| Formula | Space group | Case | Theory | Remark | Result | experiment |
|---|---|---|---|---|---|---|
| MgNi$_{2}$Ga | P4/mmm | lattice fixed to that of MgPd$_{2}$Ga | DFT-PBEsol | - | electronic density of states near the Fermi level (within about 0.2 eV) 0.658 states/eV per atom; average v$_{F}$ 4.260 10⁵ m/s; maximum spin magnetic moment on a single atom 0.000 Bohr magnetons | - |
| BaSiN2 | I-42d | - | DFT-r2SCAN | - | calculated minimum direct band gap 2.897 eV | BaSiN2 (Cmce): optical gap 4.1 eV (roughly, at an unstated temperature) |
| ordered Mg$_{0.8}$Zn$_{0.2}$S$_{0.4}$Te$_{0.2}$Se$_{0.4}$ | Cm | - | DFT-r2SCAN | - | volume 25.3 Å3/atom | - |
| TaGe2 | P6222 | at 15 GPa | PET-OMAD-S (machine-learned potential) | - | wavenumber of the lowest-lying optical phonon at the Brillouin zone centre (negative if imaginary) 104.9 cm⁻¹ | - |
| Ba$_{2}$Zn$_{2}$AsSbF$_{2}$ | P4mm | uniaxial strain ∥ [100]: -1% | DFT-PBEsol | without LO-TO splitting | highest-frequency Γ mode without LO–TO splitting 255 cm⁻¹ | - |
| NbMo$_{2}$SiC$_{4}$ | P3m1 | - | DFT-PBEsol | - | formation energy per atom 0.15 eV per atom | - |
| Ag$_{2}$Na$_{3}$H$_{5}$ | C2/m | - | PET-MAD-S 1.6 (machine-learned potential) | - | formation energy per atom 0.11 eV per atom | - |
| La2Rh | R-3m | - | revTPSS | - | electronic density of states near the Fermi level (within about 0.2 eV) 1.078 states/eV per atom; average v$_{F}$ 3.319 10⁵ m/s | - |
| Co$_{3}$Pt$_{6}$Cu$_{2}$Ni | C2/m | - | DFT-HSE06 | - | volume 13.9 Å3/atom | - |
| zirconium(IV) molybdate (ZrMo$_{2}$O$_{8}$) | C2/c | uniaxial strain ∥ [010]: -0.8% | PET-OMat-S (machine-learned potential) | - | volume 13.5 Å3/atom | unstrained ZrMo2O8 (C2/c): volume 13.00 Å³/atom (diffraction) |
| ordered YNi$_{2}$GeSb$_{0.5}$As$_{0.5}$ | Amm2 | - | DFT-HSE06 | - | electronic density of states near the Fermi level (within about 0.4 eV) 0.317 states/eV per atom; modulus of rigidity (Hill average) 47.16 GPa; polycrystalline Young's modulus (Hill) 125.3 GPa; highest zone-center phonon frequency of the computed cell 269.4 cm⁻¹; energy relative to the composition-weighted average of YNi$_{2}$GeAs and YNi$_{2}$GeSb in their I4mm forms -3.091 meV/atom; polycrystalline Poisson's ratio ν (Hill average) 0.329 | - |
| V$_{2}$CrFe | Fm$\bar{3}$m | - | DFT-HSE06 | - | volume 11.6 Å3/atom | - |
| SrSc$_{2}$In$_{3}$ | P4/mmm | lattice fixed to that of CaSc$_{2}$In$_{3}$ | DFT-HSE06 | - | electronic density of states near the Fermi level (within about 0.2 eV) 0.453 states/eV per atom | - |
| HfMoS3Te | P3m1 | - | optPBE-vdW | - | electronic density of states near the Fermi level (within about 0.2 eV) 0.333 states/eV per atom | - |
| Rb$_{2}$CdF$_{2}$Cl$_{2}$ | I4/mmm | at a pressure of 4.5 GPa | DFT-HSE06 | - | calculated minimum direct band gap 5.840 eV | - |
| Ca$_{3}$CdO$_{4}$ | Pmmm | - | MACE-MPA-0 (machine-learned potential) | - | volume 14.0 Å3/atom | - |
| Ru4CoNi5 | P2/m | - | HSEsol | doubtful | energy relative to the composition-weighted average of Ru$_{2}$Co$_{3}$ and Ru$_{2}$Ni$_{3}$ in their R$\bar{3}$m forms -31.96 meV/atom | - |
| 1T-PdSe2 | P-3m1 | at 20 GPa | DFT (LDA) | - | electronic density of states near the Fermi level (within about 0.2 eV) 0.384 states/eV per atom; average v$_{F}$ 6.658 10⁵ m/s | - |
| HfSnO4 | Pmmm | - | PET-OMat-S (machine-learned potential) | - | Tr(κ$_{L}$)/3 at room temperature 20.84 W/m·K; κ$_{l}$,avg (300 K, no isotope scattering) 21.26 W/m·K | - |
| InAl4P3Sb2 | R3m | - | DFT-HSE06 | - | calculated minimum direct band gap 1.208 eV; orientationally averaged effective hole mass (harmonic average) 0.252 mₑ | - |
| K2IBr3 | C2/m | - | mBEEF | - | formation energy per atom -1.47 eV per atom | - |
| Hg$_{2}$ZnSe$_{2}$Te | I$\bar{4}$m2 | - | DFT-PBEsol | - | volume 28.2 Å3/atom | - |
| CaMg$_{2}$Sb$_{2}$ | P$\bar{3}$m1 | - | DFT-r2SCAN | - | volume 28.5 Å3/atom | volume 28.51 Å³/atom (diffraction) |
| TiTaMo3 | Fmm2 | - | WC | - | calculated bandgap energy 0.00 eV | - |
| CH2ClF | P21 | at 4 GPa | r2SCAN+D3(BJ) | - | calculated bandgap energy 6.69 eV | - |
| FeGa2 | Fddd | - | r2SCAN+rVV10 | - | calculated bandgap energy 0.32 eV | - |
| Si2Se2SO | C2 | - | AM05 | - | calculated bandgap energy 2.57 eV | - |
| Ca$_{2}$NiAuN | P4/mmm | - | r2SCAN+rVV10 | - | volume 17.6 Å3/atom | - |
| YScZn$_{4}$ | C2/m | lattice fixed to that of YScAg$_{4}$ | DFT-HSE06 | - | electronic density of states near the Fermi level (within about 0.2 eV) 0.611 states/eV per atom | - |
| Ir$_{2}$Cu$_{2}$Pd | R$\bar{3}$m | - | PET-OMat-S (machine-learned potential) | - | formation energy per atom 0.00 eV per atom | - |
| Ba$_{2}$ScTaO$_{6}$ | I4/m | lattice fixed to that of Sr$_{2}$ScTaO$_{6}$ | WC | - | calculated bandgap energy 3.11 eV | unstrained Ba2ScTaO6 (Fm-3m): band gap 4.66 eV (powder, diffuse reflectance) |
| Mg6Cu2Pd | P-3m1 | - | DFT-PBEsol | - | wavenumber of the lowest-lying optical phonon at the Brillouin zone centre (negative if imaginary) 47.85 cm⁻¹; e-ph resistivity at room temperature (I ∥ ab) 5.873 μΩ-cm; 300 K lattice-scattering resistivity along c 7.396 μΩ-cm; electron-phonon interaction constant lambda 0.280; average distance an electron travels between collisions at room temperature 17.04 nm | - |